Calculated properties

| Crystal | Symmetry | System | Method | Remark | Result | experiment |
|---|---|---|---|---|---|---|
| Al5InTeSe3S2 | - | isolated sheet | DFT (PBE) | doubtful | electron affinity χ 3.7 eV | - |
| β-Ti | - | - | EAM (force field) | - | mean atomic volume 18 Å³ per atom | volume = 17.68 Å³/atom (298 K, diffraction) |
| ordered W0.5Mo0.5Si2(1 0 0) slab | Cmmm | 4.5 Å thin film | DFT-LDA | - | WF 4.5 eV | - |
| MoSiC2 | P63mc | - | DFT (PBE) | - | C33 430.4 GPa; C44 77.25 GPa | - |
| Pt2Mo-type VNi2(0 0 1) slab | Immm | 15.0 Å thin film | DFT-LDA | doubtful: it includes the strain energy of another functional's geometry | surface formation energy 3.3 J m-2 | - |
| ordered Sn0.5Ge0.5(1 0 0) slab | C2/m | 16.1 Å thin film | PET-OMat-S (machine-learned potential) | - | surface formation energy 0.3 J m-2 | - |
| Li2ScInO4(1 0 0) slab | I-4m2 | 10.6 Å thin film | HSE06 hybrid DFT | - | calculated direct band gap 4.388 eV | - |
| hexagonal close-packed La(10-10) slab | - | 12.7 Å thin film | revPBE+D3(BJ) | - | calculated band-gap energy 0.0 eV | bulk La (fcc, Fm-3m): band gap = 0 eV (a metal, no gap) |
| Hf2Se3Te | P-3m1 | - | optB88-vdW | - | D(E) averaged from about 0.4 eV below to about 0.4 eV above EF 0.174 states/eV per atom | - |
| ordered CsPbCl1.5Br1.5 | Pmmm | - | DFT-LDA | - | formation energy from the elements -1.6 eV per atom | - |
| C14 Mg2Y | - | V_Mg^0 (site 1 of 2), 36-atom supercell | r2SCAN meta-GGA | - | D(E) averaged from about 0.4 eV below to about 0.4 eV above EF 0.973 states/eV per atom | - |
| ordered GaP0.5As0.5(1 0 0) slab | Pmn21 | 7.9 Å thin film | DFT (PBEsol) | - | average nearest-neighbor distance 2.359 Å; geometric slab thickness excluding atomic radii 6.513 Å; smallest interatomic separation 2.324 Å | - |
| CdCl2-type NiCl2 | - | isolated sheet, 3 monolayers | PBE+D3(BJ) | - | average nearest-neighbor distance 2.386 Å; thickness excluding van der Waals radii 14.11 Å; mean interlayer distance 5.740 Å | - |
| Hf2TiS6 | C2/m | isolated sheet, 1L | r²SCAN+D3(BJ) | - | electron affinity χ 5.6 eV | - |
| M'-YTaO4 | P2/c | N_O (3-fold site), 1 in every 16 substituted | r2SCAN meta-GGA | - | net spin magnetic moment per cell 1 μ_B; maximum spin magnetic moment on a single atom 0.532 μ_B | - |
| Au2CuSn3 | P-3m1 | - | PET-MAD-S 1.6 (machine-learned potential) | - | mean atomic volume 21 Å³ per atom | - |